Relaxed structures from a DFT study of Ta on Al's site in AlSb (F-43m); neutral

They can include metastable forms, forms that only their symmetry keeps from distorting, and reference structures, such as a clean host or a free molecule. Many lattices were held, and may come from another functional.

A supercell with the defect (31 Al, 32 Sb and 1 Ta atoms, net moment 2 μB), relaxed in r2SCAN:
64
Lattice="0 12.3673 0 -12.3673 0 0 0 0 12.3673" pbc="T T T"
Ta -12.366 0.005 0.003
Al -6.183 0.003 0.001
Al -9.255 3.114 0
Al -3.111 3.114 0.003
Al -9.257 9.258 0.004
Sb -4.639 1.548 1.548
Sb -1.546 4.642 1.548
Sb -10.821 7.723 1.545
Sb -4.643 7.717 1.545
Sb -7.727 10.823 1.547
Sb -10.785 1.585 1.583
Sb -7.719 4.652 1.555
Sb -1.578 10.787 1.579
Al -9.255 0.002 3.111
Al -3.109 0.002 3.109
Al -6.18 3.094 3.094
Al -0.001 3.114 3.112
Al -9.276 6.188 3.096
Al -3.09 6.184 3.094
Al -12.363 9.257 3.109
Al -6.182 9.274 3.087
Sb -1.546 1.547 4.639
Sb -4.637 4.641 4.639
Sb -7.728 7.733 4.637
Sb -10.821 10.823 4.639
Sb -4.646 10.814 4.647
Sb -7.719 1.554 4.652
Sb -10.818 4.65 4.652
Sb -1.549 7.723 4.651
Al 0 0.001 6.183
Al -9.276 3.094 6.189
Al -3.095 3.089 6.179
Al -6.184 6.187 6.184
Al -0.003 6.184 6.187
Al -9.277 9.276 6.18
Al -3.09 9.278 6.189
Al -6.186 12.363 6.182
Sb -10.82 1.543 7.728
Sb -4.649 1.544 7.717
Sb -7.729 4.64 7.73
Sb -1.552 4.64 7.717
Sb -10.817 7.72 7.719
Sb -4.637 7.731 7.73
Sb -7.721 10.813 7.72
Sb -1.545 10.824 7.73
Al -9.256 0.001 9.259
Al -3.107 0.001 9.26
Al -12.363 3.109 9.257
Al -6.187 3.089 9.271
Al -9.276 6.183 9.275
Al -3.093 6.181 9.271
Al -6.179 9.277 9.277
Al -0.001 9.258 9.258
Sb -7.728 1.547 10.822
Sb -1.579 1.585 10.791
Sb -10.82 4.64 10.821
Sb -4.651 4.644 10.813
Sb -7.72 7.721 10.816
Sb -1.546 7.721 10.816
Sb -10.788 10.789 10.791
Sb -4.638 10.823 10.823
Al -6.184 6.183 12.365
Al 0 6.182 12.366
Al -3.105 9.257 12.361

A supercell with the defect (107 Al, 108 Sb and 1 Ta atoms, net moment 2 μB), relaxed in r2SCAN:
216
Lattice="0 18.5509 0 -18.5509 0 0 0 0 18.5509" pbc="T T T"
Ta -18.548 0.007 0
Al -12.366 0 -0.001
Al -6.183 0 0
Al -15.436 3.116 -0.001
Al -9.275 3.092 0
Al -3.11 3.119 0.007
Al -12.355 6.196 0
Al -6.192 6.193 0.005
Al 0.001 6.188 0
Al -15.457 9.275 0
Al -9.273 9.279 -0.001
Al -3.092 9.275 0
Al -12.36 12.361 0.001
Al 0.001 12.364 0
Al -15.439 15.439 0.001
Al -9.275 15.458 0
Sb -10.821 1.546 1.546
Sb -4.64 1.547 1.547
Sb -7.732 4.639 1.548
Sb -17.005 7.732 1.547
Sb -10.816 7.741 1.55
Sb -4.639 7.732 1.549
Sb -13.913 10.821 1.547
Sb -7.731 10.82 1.547
Sb -1.546 10.819 1.546
Sb -17.005 13.91 1.546
Sb -10.821 13.913 1.546
Sb -4.648 13.898 1.547
Sb -13.912 17.005 1.547
Sb -7.729 17.004 1.546
Sb -16.97 1.589 1.583
Sb -13.898 4.657 1.551
Sb -1.549 4.653 1.552
Sb -1.579 16.973 1.579
Al -15.44 0.001 3.111
Al -9.275 0 3.092
Al -3.112 0.001 3.112
Al -12.364 3.094 3.092
Al -6.184 3.093 3.092
Al -0.005 3.118 3.113
Al -15.46 6.189 3.094
Al -9.276 6.186 3.092
Al -3.093 6.193 3.101
Al -12.368 9.279 3.095
Al -6.185 9.277 3.093
Al -0.002 9.275 3.095
Al -15.459 12.367 3.091
Al -9.276 12.367 3.092
Al -3.092 12.363 3.093
Al 0 15.44 3.111
Al -12.367 15.459 3.091
Al -6.184 15.457 3.092
Sb -7.731 1.547 4.639
Sb -1.547 1.547 4.64
Sb -10.821 4.639 4.639
Sb -4.638 4.638 4.639
Sb -13.913 7.731 4.64
Sb -7.729 7.729 4.639
Sb -1.548 7.738 4.65
Sb -17.004 10.821 4.639
Sb -10.821 10.822 4.639
Sb -4.64 10.821 4.639
Sb -13.913 13.913 4.637
Sb -7.73 13.912 4.638
Sb -17.005 17.004 4.639
Sb -10.821 17.004 4.638
Sb -13.9 1.551 4.654
Sb -17.005 4.656 4.655
Sb -1.55 13.899 4.652
Sb -4.653 17.002 4.655
Al -6.191 0.004 6.192
Al 0 0 6.184
Al -15.46 3.095 6.188
Al -9.275 3.093 6.183
Al -3.091 3.093 6.185
Al -12.367 6.184 6.184
Al -6.184 6.183 6.184
Al -0.001 6.198 6.199
Al -15.458 9.278 6.185
Al -9.275 9.275 6.184
Al -3.096 9.281 6.19
Al -18.548 12.361 6.191
Al -12.367 12.368 6.183
Al -6.185 12.368 6.184
Al -15.459 15.459 6.183
Al -9.275 15.458 6.183
Al -3.093 15.458 6.188
Al -12.36 18.548 6.191
Sb -17.005 1.545 7.73
Sb -10.819 1.548 7.732
Sb -4.638 1.547 7.731
Sb -13.913 4.64 7.732
Sb -7.73 4.638 7.73
Sb -1.546 4.639 7.732
Sb -17.002 7.741 7.74
Sb -10.821 7.729 7.73
Sb -4.639 7.729 7.731
Sb -13.912 10.822 7.73
Sb -7.73 10.82 7.73
Sb -1.547 10.822 7.734
Sb -17.004 13.912 7.73
Sb -10.821 13.911 7.728
Sb -4.639 13.911 7.731
Sb -13.913 17.003 7.73
Sb -7.731 17.003 7.731
Sb -1.545 17.005 7.73
Al -15.458 0 9.275
Al -9.274 0 9.272
Al -3.092 0 9.275
Al -12.367 3.093 9.276
Al -6.184 3.092 9.275
Al 0 3.092 9.275
Al -15.458 6.185 9.277
Al -9.276 6.183 9.275
Al -3.093 6.184 9.276
Al -12.367 9.275 9.275
Al -6.184 9.275 9.276
Al -0.003 9.279 9.279
Al -15.459 12.366 9.274
Al -9.275 12.366 9.275
Al -3.093 12.368 9.277
Al -12.368 15.455 9.272
Al -6.184 15.458 9.275
Al 0 15.458 9.275
Sb -13.912 1.545 10.82
Sb -7.732 1.546 10.818
Sb -1.546 1.545 10.821
Sb -17.004 4.637 10.821
Sb -10.821 4.637 10.822
Sb -4.639 4.638 10.821
Sb -13.912 7.729 10.822
Sb -7.73 7.729 10.822
Sb -1.547 7.731 10.819
Sb -17.004 10.819 10.82
Sb -10.821 10.82 10.821
Sb -4.638 10.82 10.821
Sb -13.912 13.91 10.82
Sb -7.729 13.91 10.821
Sb -1.547 13.913 10.821
Sb -17.005 17.004 10.821
Sb -10.814 16.998 10.81
Sb -4.638 17.002 10.82
Al -12.354 -0.002 12.353
Al 0 -0.001 12.366
Al -15.458 3.091 12.366
Al -9.275 3.092 12.367
Al -3.093 3.091 12.364
Al -18.548 6.19 12.359
Al -12.367 6.183 12.368
Al -6.184 6.183 12.367
Al -15.458 9.274 12.366
Al -9.275 9.274 12.367
Al -3.093 9.274 12.366
Al -12.367 12.366 12.366
Al -6.183 12.366 12.367
Al -0.003 12.36 12.36
Al -15.457 15.457 12.362
Al -9.275 15.456 12.365
Al -3.091 15.459 12.367
Al -6.192 18.545 12.358
Sb -17.004 1.546 13.911
Sb -10.82 1.545 13.912
Sb -4.654 1.546 13.897
Sb -13.913 4.636 13.913
Sb -7.73 4.638 13.913
Sb -1.551 4.653 13.899
Sb -17.004 7.729 13.913
Sb -10.821 7.728 13.913
Sb -4.639 7.729 13.912
Sb -13.912 10.818 13.911
Sb -7.729 10.82 13.912
Sb -1.547 10.818 13.911
Sb -17.001 13.899 13.898
Sb -10.82 13.91 13.911
Sb -4.638 13.912 13.913
Sb -13.896 17.001 13.895
Sb -7.731 17.002 13.912
Sb -1.546 17.004 13.912
Al -15.437 -0.001 15.436
Al -3.11 0.001 15.441
Al 0.002 3.114 15.438
Al -0.001 15.438 15.44
Al -9.275 -0.001 15.458
Al -12.366 3.091 15.458
Al -6.185 3.092 15.458
Al -15.458 6.184 15.459
Al -9.275 6.183 15.459
Al -3.093 6.187 15.459
Al -12.367 9.274 15.458
Al -6.184 9.275 15.458
Al 0 9.275 15.457
Al -15.459 12.362 15.456
Al -9.275 12.366 15.457
Al -3.094 12.362 15.455
Al -12.363 15.458 15.456
Al -6.184 15.458 15.459
Sb -13.911 1.546 17.004
Sb -7.729 1.545 17.005
Sb -1.581 1.587 16.973
Sb -17.004 4.641 17.005
Sb -10.821 4.638 17.005
Sb -4.653 4.654 17.005
Sb -13.912 7.73 17.005
Sb -7.732 7.732 17.004
Sb -1.546 7.73 17.005
Sb -17.004 10.819 17.005
Sb -10.819 10.819 17.003
Sb -4.639 10.818 17.004
Sb -13.9 13.898 16.999
Sb -7.73 13.912 17.004
Sb -1.546 13.902 17
Sb -16.971 16.972 16.971
Sb -10.821 17.004 17.005
Sb -4.638 17.003 17.004
Al -6.19 12.36 18.548
Al -3.107 15.437 18.547

A supercell with the defect (31 Al, 32 Sb and 1 Ta atoms, net moment 2 μB), relaxed in HSE06 with r2SCAN's correction to the forces for the k-mesh:
64
Lattice="0 12.3073 0 -12.3073 0 0 0 0 12.3073" pbc="T T T"
Al -6.152 0.009 0.002
Al -3.092 3.095 0.003
Al -6.154 6.152 0
Al -9.21 9.212 0.007
Ta 0 12.304 0.002
Sb -4.614 1.543 1.544
Sb -7.683 4.624 1.546
Sb -1.538 4.621 1.538
Sb -10.765 7.682 1.54
Sb -4.624 7.683 1.539
Sb -7.687 10.774 1.539
Sb -10.732 1.576 1.575
Sb -1.575 10.725 1.576
Al -9.212 -0.001 3.095
Al -3.091 0.002 3.095
Al -6.151 3.079 3.081
Al -0.002 3.097 3.093
Al -9.227 6.154 3.083
Al -3.077 6.154 3.076
Al -12.301 9.208 3.093
Al -6.153 9.233 3.074
Sb -7.683 1.541 4.627
Sb -1.54 1.544 4.617
Sb -10.764 4.621 4.627
Sb -4.617 4.622 4.618
Sb -7.69 7.699 4.616
Sb -1.541 7.681 4.624
Sb -10.769 10.769 4.615
Sb -4.622 10.765 4.624
Al 0 0.002 6.15
Al -9.229 3.075 6.158
Al -3.08 3.079 6.151
Al -6.153 6.163 6.156
Al 0.001 6.152 6.154
Al -9.231 9.234 6.152
Al -3.075 9.23 6.154
Al -6.152 12.306 6.154
Sb -10.766 1.531 7.69
Sb -4.626 1.543 7.683
Sb -7.693 4.622 7.69
Sb -1.542 4.62 7.683
Sb -10.767 7.685 7.682
Sb -4.612 7.696 7.697
Sb -7.683 10.765 7.686
Sb -1.54 10.772 7.687
Al -9.21 0 9.218
Al -3.095 0 9.212
Al -12.302 3.091 9.21
Al -6.157 3.08 9.227
Al -9.231 6.156 9.229
Al -3.077 6.151 9.23
Al -6.151 9.233 9.233
Al -0.006 9.213 9.211
Sb -1.574 1.574 10.733
Sb -10.732 10.726 10.734
Sb -7.69 1.545 10.77
Sb -10.77 4.619 10.764
Sb -4.625 4.62 10.765
Sb -7.683 7.683 10.766
Sb -1.54 7.686 10.767
Sb -4.619 10.774 10.77
Al -9.214 3.099 12.305
Al -12.306 6.154 12.305
Al -3.095 9.212 12.3

A supercell with the defect (31 Al, 32 Sb and 1 Ta atoms, net moment 2 μB), relaxed in PBEsol with r2SCAN's correction to the forces for the k-mesh:
64
Lattice="0 12.3379 0 -12.3379 0 0 0 0 12.3379" pbc="T T T"
Al -6.169 0 0
Ta 0 0 0
Al -3.1 3.101 0.006
Al -6.169 6.169 0
Al 0 6.169 0
Al -9.237 9.237 0.006
Sb -4.634 1.543 1.543
Sb -7.703 4.635 1.547
Sb -1.543 4.633 1.543
Sb -10.795 7.704 1.543
Sb -4.635 7.703 1.547
Sb -7.705 10.795 1.543
Sb -10.776 1.562 1.563
Sb -1.562 10.775 1.563
Al -3.1 0.007 3.1
Al -6.168 3.086 3.085
Al -0.006 3.101 3.1
Al -9.252 6.17 3.085
Al -3.085 6.168 3.085
Al -12.331 9.237 3.1
Al -6.169 9.252 3.085
Al -9.237 12.331 3.1
Sb -7.703 1.546 4.635
Sb -1.543 1.543 4.634
Sb -10.792 4.635 4.635
Sb -4.627 4.627 4.627
Sb -7.711 7.711 4.627
Sb -1.546 7.703 4.635
Sb -10.795 10.795 4.634
Sb -4.635 10.791 4.635
Al -6.169 0 6.169
Al 0 0 6.169
Al -9.252 3.086 6.169
Al -3.085 3.086 6.168
Al -6.169 6.169 6.169
Al 0 6.169 6.169
Al -9.252 9.252 6.168
Al -3.085 9.252 6.169
Sb -10.795 1.543 7.705
Sb -4.635 1.546 7.703
Sb -7.711 4.627 7.711
Sb -1.546 4.635 7.703
Sb -10.792 7.703 7.703
Sb -4.627 7.711 7.711
Sb -7.703 10.791 7.703
Sb -1.543 10.795 7.705
Al -9.237 0.007 9.237
Al -12.331 3.101 9.237
Al -0.006 9.237 9.237
Al -3.1 12.331 9.237
Al -6.169 3.086 9.252
Al -9.252 6.168 9.252
Al -3.085 6.17 9.252
Al -6.168 9.252 9.252
Sb -7.705 1.543 10.795
Sb -1.562 1.562 10.776
Sb -10.795 4.633 10.795
Sb -4.635 4.635 10.792
Sb -7.703 7.703 10.792
Sb -1.543 7.704 10.795
Sb -10.776 10.775 10.776
Sb -4.634 10.795 10.795
Al -9.237 3.101 12.331
Al -3.1 9.237 12.331
